Computed values

With PET-OMat-S (machine-learned potential), we obtain for BaCoBi₂ (No. 63) a volume of 29.4 Å³/atom.
Calculations on Ti₄N₃ (No. 65) with GGA-PBEsol yield a volume of 10.5 Å³/atom.
With r2SCAN+D3(BJ), we obtain for F (No. 64) (at p = 2 GPa) a volume of 11.9 Å³/atom.
With r²SCAN, we obtain for Nb₃Zr₂W₃ (No. 71) a volume of 18.1 Å³/atom.
With r²SCAN, we obtain for ZrV2S4 (Cm) a volume of 18.5 Å³/atom.
With MS-PBEl, we obtain for HfRu₅Al₄ (No. 123) (at p = 5 GPa) a volume of 13.8 Å³/atom.
With GGA-PBEsol, we obtain for Ba₂HfGeO₆ (No. 123) (ε_[100] = -1%, uniaxial) a volume of 13.1 Å³/atom.
With r²SCAN, we obtain for In2F3 (C2/m) (-0.75% biaxial strain in the (001) plane) a volume of 17.8 Å³/atom.
With PET-OMat-S (machine-learned potential), we obtain for Pb₃FeNb₂O₉ (No. 164) a volume of 14.0 Å³/atom.
Calculations on Ti₃NbCoAl₅ (No. 99) with PET-OMAD-S (machine-learned potential) yield a volume of 15.0 Å³/atom.
Calculations on Zn₈Sn (No. 139) with MS1 yield a volume of 15.9 Å³/atom.
With SCAN+rVV10, we obtain for ordered Ga₀.₅Al₀.₅N (No. 164) a volume of 10.4 Å³/atom.
With PET-OMAD-S (machine-learned potential), we obtain for TiBi (P213) a volume of 21.0 Å³/atom.
With LDA, we obtain for Co2AgSn4 (R-3m) a volume of 18.6 Å³/atom.
Calculations on C₂₀H₈S₂ (No. 14) (at p = 4.5 GPa) with HSE06+D3(BJ) yield a volume of 8.8 Å³/atom. In experiments on C20H8S2 (P21/c) at ambient pressure, the volume is 10.75 Å³/atom (173 K, diffraction).
With HSE06+D3, we obtain for C₅H₁₄ClN₃ (No. 14) a volume of 8.6 Å³/atom. Measurements on C5H14ClN3 (P21/c) find a volume of 8.96 Å³/atom (143 K, diffraction).
Calculations on rock-salt GaTe (Fm-3m) (at 2 GPa) with GGA-PBEsol yield a volume of 23.6 Å³/atom. As measured, GaTe (C2/m) at ambient pressure has a volume of 29.94 Å³/atom (diffraction).
With vdW-DF2, we obtain for Hf₅TaVC₃ (No. 156) a volume of 16.9 Å³/atom.
Calculations on ZnHg2S2Se (C2) with vdW-DF2 (remark: doubtful: it relaxed to a cell whose proportions differ from the given one's by over 8%) yield a volume of 27.2 Å³/atom.
With r²SCAN, we obtain for BaTaSbO6 (P312) a volume of 15.8 Å³/atom.
Calculations on SnSc₂Se₂Te₂ (No. 5) (C2 ordered phase) with SevenNet-0+D3(BJ) (machine-learned potential) yield a volume of 27.7 Å³/atom.
With PBEsol+U, we obtain for GdSn3 (Pm-3m) (remark: not the ground state) a volume of 25.2 Å³/atom. As measured, it has a volume of 25.46 Å³/atom (diffraction).
With GGA-PBEsol, we obtain for Cu₂Au₃Sn (No. 65) a volume of 16.1 Å³/atom.
With HSE, we obtain for CoCu₂Al₄ (No. 12) (+2% biaxial strain parallel to (001)) a volume of 13.7 Å³/atom.
Calculations on PdO₂F₂ (No. 2) (+2.4% biaxial strain parallel to (100)) with r2SCAN+D3(BJ) yield a volume of 12.6 Å³/atom.
Calculations on ordered Cd₀.₅Hg₀.₅S₀.₂₅Te₀.₇₅ (No. 156) (-0.5% biaxial strain parallel to (0001)) with GGA-PBEsol yield a volume of 31.8 Å³/atom.
With PET-OMat-S (machine-learned potential), we obtain for ordered Hg₀.₈Zn₀.₂Te (No. 166) a volume of 28.2 Å³/atom.
Calculations on SbSc₃S₄Te₂ (No. 8) with GGA-PBEsol yield a volume of 31.2 Å³/atom.
Calculations on ZnGaAlO4 (I-4) with MACE-MPA-0 (machine-learned potential) yield a volume of 12.9 Å³/atom.
With r²SCAN, we obtain for PbIn2O4 (Fd-3m) a volume of 15.3 Å³/atom.
With LAK, we obtain for Tl₃AsS₃ (No. 160) (+0.8% biaxial strain parallel to (0001)) a volume of 30.4 Å³/atom. In the lab, unstrained Tl3AsS3 (R3m) shows a volume of 26.41 Å³/atom (diffraction).
With bond-order (force field), we obtain for wurtzite ZnTe (P63mc) (-1.6% biaxial strain in the (10-10) plane) a volume of 27.0 Å³/atom. As measured, unstrained ZnTe (P63mc) has a volume of 27.59 Å³/atom (diffraction).